Computed values

With r2SCAN+rVV10, we obtain for Pa2Mo [I4/mcm] a density of 14.25 g/cm³, a formation energy ΔEcp relative to the most competing phases of 149 meV per atom, a cohesive energy per atom of 6.43 eV atom⁻¹ and a Fermi-level density of states of 1.60 per eV per atom.
Calculations on aluminum-doped 4H-SiC with a doping concentration of 10^20.3 cm⁻³, grown at 2100 °C, an anion share of 0.9 and a hydrogen pressure of 10^−1 bar with HSE06 defect energies in mass action (remark: hydrogen from H2 or its compound with the anion, whichever gives it the lower chemical potential) yield a log10 of the free hole concentration p in cm⁻³ of 19.37, a solid solubility as log10(atoms/cm³) of 20.18 and a dopant supersaturation of 0.109 eV.
With PBE phonon scattering with HSE06-matched bands in an energy-diffusion equation, we obtain for a 0.65 µm layer of doped (1 × 10¹⁵/cm³) Ga₄As₃P an e⁻ drift velocity at breakdown of 0.559 10⁷ cm/s.
With RPBE, we obtain for the (001) surface of LaMn2Si2 [I4/mmm] a RPBE activation energy for N₂ dissociation from the gas phase of 0.66 eV, a dissociation barrier of adsorbed N₂ (RPBE) of 1.05 eV, a RPBE transition-state energy for N₂ dissociation of 0.66 eV, a DFT-RPBE adsorption energy Ead of molecularly adsorbed N₂ of -0.39 eV and an E_ads(dissociated N₂, adjacent fragments, RPBE) of -0.99 eV.
Calculations on WMgPb₂O₆(110) [Fm-3m] with r2SCAN meta-GGA yield an ionization potential of 6.80 eV.
With r2SCAN+rVV10, we obtain for BaAg4S3 [R-3c] a heat of formation of -0.65 eV atom⁻¹.
Calculations on Th₄C₃O(100) [Pm-3m] with GGA-PBE yield an E_surf of 0.88 J m-2.
With r2SCAN+rVV10, we obtain for GaPtThGe₂ [I4mm] a magnetic moment per atom of 0.00 μB/atom.
With r2SCAN meta-GGA, we obtain for orthorhombic BiF₃ a heat of formation of -2.61 eV atom⁻¹. In experiments on BiF3 (Pnma), the formation enthalpy is -899.6 kJ/mol (solution calorimetry).
With r2SCAN+rVV10, we obtain for Heusler AlAu₂Sc(331) an E_surf of 1.40 J m-2.
With r2SCAN+U, we obtain for MoVNaO₆ [Cm] a density of 3.81 g/cm³ and a formation energy ΔEcp relative to the most competing phases of 2 meV per atom.
Calculations on SrIF [P4/nmm] with rev-vdW-DF2 yield a magnetic moment per atom of 0.00 μB/atom.
With r2SCAN meta-GGA, we obtain for RaNiSi [C2/m] a heat of formation of -0.40 eV atom⁻¹.
With r2SCAN+rVV10, we obtain for TlOCl [Pmmn] a density of 6.78 g/cm³, a formation energy ΔEcp relative to the most competing phases of -1 meV per atom and a cohesive energy per atom of 3.06 eV atom⁻¹.
With VASP (PBEsol, Makov-Payne), we obtain for fourfold vacancy beside Y in HfO2 at Δμ(O) = −4.15 eV (remark: Fermi level 2 eV below the conduction edge) a formation energy of 2.17 eV.
Calculations on the 2% tensile-strained Br–Si₃–Br slab with a sheet electron concentration of 25×10¹² cm⁻² with VASP (PBE, rigid bands) yield a Stark shift of the band gap of -24 meV.